Simulation summary

* CaVZnF₆ (P312), ε_biax = +3.6% in the (0001) plane, all other strains zero: hybrid DFT (HSE06) (remark: without LO-TO splitting) top optical phonon 399 cm⁻¹
* Mg₂ScAl₃O₈ (Cm): DFT (PBEsol) (remark: without LO-TO splitting) top optical phonon 768 cm⁻¹
* Ba3Sc2S6 (I4/mmm), on the lattice of Ba3Lu2S6: DFT (PBEsol) (remark: without LO-TO splitting) top optical phonon 406 cm⁻¹
* Zn₂ScPd₂ (C2/m): PET-MAD-S 1.6 (machine-learned potential) (remark: without LO-TO splitting) top optical phonon 223 cm⁻¹
* Au₃CuAg₂ (C2/m), uniaxial [010] strain of -1.5%: DFT (PBEsol) (remark: without LO-TO splitting) top optical phonon 179 cm⁻¹
* NaAlI4 (I-4): DFT (r2SCAN) (remark: without LO-TO splitting) top optical phonon 335 cm⁻¹
* Pb2Se3S (Fmm2): vdW-DF-C09 (remark: without LO-TO splitting) top optical phonon 338 cm⁻¹
* CoSnCl₅F (P1), at p = 0.5 GPa: DFT (PBEsol) (remark: without LO-TO splitting) top optical phonon 388 cm⁻¹
* PdO₂ (palladium dioxide) (Pa-3): DFT (PBEsol) (remark: without LO-TO splitting) top optical phonon 595 cm⁻¹
* Y₂AgAuTe (P-6m2): HISS (remark: without LO-TO splitting) top optical phonon 197 cm⁻¹
* V3Mn (P4/mmm): hybrid DFT (HSE06) (remark: without LO-TO splitting) top optical phonon 345 cm⁻¹
* AgCu2I4 (I-4): PET-OMat-S (machine-learned potential) (remark: without LO-TO splitting) top optical phonon 153 cm⁻¹
* As₄Se₃ (tetraarsenic triselenide) (R-3m), at p = 1.5 GPa: vdW-DF3-opt1 (remark: without LO-TO splitting) top optical phonon 263 cm⁻¹
* Ba₂Cu₂CoO₂Se₂ (I4/mmm): PET-OMat-S (machine-learned potential) (remark: doubtful: it relaxed to a cell whose proportions differ from the given one's by over 8%; without LO-TO splitting) top optical phonon 387 cm⁻¹
* BaSrIr₄Ge₄ (Cmmm), same cell size and shape as SrCaIr₄Ge₄: MACE-MPA-0 (machine-learned potential) (remark: without LO-TO splitting) top optical phonon 238 cm⁻¹
* Al₅P₂As₂Bi (R3m), biaxially strained by -0.5% in the (0001) plane: DFT (PBEsol) (remark: without LO-TO splitting) top optical phonon 429 cm⁻¹
* CsRbSn₂O₃ (R-3m), at p = 1.5 GPa: DFT (PBEsol) (remark: without LO-TO splitting) top optical phonon 689 cm⁻¹
* HfSeH2 (R3m), -2.25% biaxial strain in the (0001) plane, other dimensions held: hybrid DFT (HSE06) (remark: without LO-TO splitting) top optical phonon 1521 cm⁻¹
* InGa₃BSb₅ (R3m): MACE-MPA-0 (machine-learned potential) (remark: without LO-TO splitting) top optical phonon 466 cm⁻¹
* Zr₃B₄ (Immm), same cell size and shape as Nb₃B₄: DFT (PBEsol) (remark: without LO-TO splitting) top optical phonon 851 cm⁻¹
* MgYScIn (F-43m): PET-OMAD-S (machine-learned potential) (remark: without LO-TO splitting) top optical phonon 232 cm⁻¹
* alpha-PbO2 (Pbcn), -1% uniaxial strain along [100]: DFT (PBEsol) (remark: without LO-TO splitting) top optical phonon 600 cm⁻¹ [experiment: unstrained PbO2 (P42/mnm): highest zone-centre phonon = 653 cm⁻¹ (Raman)]
* NaCaBi (F-43m): PET-OMat-S (machine-learned potential) (remark: without LO-TO splitting) top optical phonon 153 cm⁻¹
* Sc₂O (P-3m1): SevenNet-l3i5 (machine-learned potential) (remark: without LO-TO splitting) top optical phonon 480 cm⁻¹
* KAlTe₂ (C2), same cell size and shape as KAlSe₂: DFT (PBEsol) (remark: without LO-TO splitting) top optical phonon 408 cm⁻¹
* SnPt₂S₂Se₄ (C2): rVV10 (remark: without LO-TO splitting) top optical phonon 288 cm⁻¹
* CoPt₂NiSi₂ (R3m): DFT (PBEsol) (remark: without LO-TO splitting) top optical phonon 393 cm⁻¹
* Ag2TlBiCl6 (R3), +1% biaxial strain in the (0001) plane: DFT (r2SCAN) (remark: without LO-TO splitting) top optical phonon 252 cm⁻¹
* MgPdCuGa (F-43m): SG4 (remark: without LO-TO splitting) top optical phonon 290 cm⁻¹
* RhTeS₂ (C2/m), ε_biax = +2.4% in the (001) plane, all other strains zero: PET-OMat-S (machine-learned potential) (remark: without LO-TO splitting) top optical phonon 316 cm⁻¹
* La₃RuSb (Pm-3m): optB88-vdW (remark: without LO-TO splitting) top optical phonon 135 cm⁻¹
* Ni₂CuAl₃ (Cmmm): MACE-MPA-0 (machine-learned potential) (remark: without LO-TO splitting) top optical phonon 328 cm⁻¹